Crystal & Symmetry & Case & Functional & Remark & Result & observed \\
\hline
IrCoNi$_{2}$Si$_{2}$ & P4mm, #99 & - & r2SCAN+SOC & - & electronic DOS in a window of about ±0.2 eV centered on the Fermi energy 0.622 states/eV per atom; largest atomic spin magnetic moment 1.333 Bohr magnetons; largest orbital moment magnitude on any atom 0.043 Bohr magnetons & - \\
Sc$_{3}$As$_{2}$S & Immm, #71 & -3% biaxial strain parallel to (100), zero out-of-plane strain & GGA-PBEsol & - & energy relative to the unstrained structure 26.94 meV atom⁻¹; mean in-plane normal stress in the tension-positive convention -8.161 GPa & - \\
ZrCu$_{5}$P & P4/mmm, #123 & - & HSE & - & lowest zone-centre optic mode frequency (negative when imaginary) -37.04 cm-1 & - \\
Ti$_{2}$NbC$_{2}$Si & P6$_{3}$mc, #186 & - & PET-OMAD-S (machine-learned potential) & - & VRH shear modulus G 120.8 GPa; Hill Young's modulus E$_{H}$ 299.6 GPa; elastic tensor component C$_{11}$ 319.8 GPa; elastic tensor component C$_{12}$ 106.7 GPa; elastic tensor component C$_{13}$ 137.5 GPa; elastic tensor component C$_{33}$ 324.6 GPa & - \\
HfTe2 & P63mc & +1% biaxial strain in the (0001) plane & rVV10 & without LO-TO splitting & highest optical phonon frequency at Γ 172 cm-1 & - \\
palmierite-type barium orthovanadate & - & under 12 GPa & r²SCAN & - & V/N 14.1 Å³/atom & Ba3V2O8 (R-3m) at ambient pressure: volume 15.79 Å³/atom (diffraction) \\
Ti2W & I4/mmm & +3% biaxial strain in the (001) plane, other dimensions held & SevenNet-0 (machine-learned potential) & without LO-TO splitting & highest optical phonon frequency at Γ 231 cm-1 & - \\
CdInPTe & R3m, #160 & - & SCAN+rVV10 & - & V/N 29.5 Å³/atom & - \\